Calculated properties

- FeNi in P4₂/mmc, initialized in the P42/mmc phase: r²SCAN average volume per atom 11.2 Å^3/atom; vs measured: FeNi (P4/mmm): volume 11.49 Å³/atom (diffraction)
- Ba₃CaO₆Sr₂ in C2: rigid-ion Morse (force field) average volume per atom 18.2 Å^3/atom
- NbTa₆W₅ in Immm: HSE06 average volume per atom 16.9 Å^3/atom
- AgFe₈ in I4/mmm, non-spin-polarized: r²SCAN average volume per atom 10.8 Å^3/atom
- Fe2PtNi4 in Imm2: EAM (force field) average volume per atom 11.4 Å^3/atom
- Mo₆PbSn in P4/mmm: rMS-RPBEl average volume per atom 16.9 Å^3/atom
- Sc6TeS4 in C2/m: r²SCAN average volume per atom 19.9 Å^3/atom
- O₃W in P4̄2₁m, biaxial ε∥ = +0.5%, (110) plane: r²SCAN average volume per atom 14.1 Å^3/atom; vs measured: unstrained O3W (P21/c): volume 13.22 Å³/atom (diffraction)
- Cu3AlS4 in I-42m: PBEsol average volume per atom 17.5 Å^3/atom
- AlC₂RuZr₄ in P6̄m2, external pressure of 12 GPa: PET-MAD-S 1.6 (machine-learned potential) average volume per atom 15.3 Å^3/atom
- LiAlO2 in P63/mmc: PBEsol average volume per atom 9.8 Å^3/atom; vs measured: LiAlO2 (P41212): volume 10.52 Å³/atom (diffraction)
- Pb2SnZnSe4 in Pm: r²SCAN average volume per atom 32.5 Å^3/atom
- C₃TaTi₃ in Cmcm: GFN1-xTB (tight binding) average volume per atom 10.4 Å^3/atom
- paramontroseite O₂V in Pnma, -1% uniaxial deformation along [001]: PET-OMat-S (machine-learned potential) (remark: doubtful: it relaxed to a cell whose proportions differ from the given one's by over 8%) average volume per atom 11.3 Å^3/atom; vs measured: unstrained O2V (Pnma): volume 11.21 Å³/atom (diffraction)
- VMn in Imma: LDA average volume per atom 11.2 Å^3/atom; vs measured: VMn (Pm-3m): volume 12.19 Å³/atom (diffraction)
- Al₂S₄Zn in P3̄m1: rev-vdW-DF2 average volume per atom 20.1 Å^3/atom; vs measured: Al2S4Zn (Fd-3m): volume 17.88 Å³/atom (diffraction)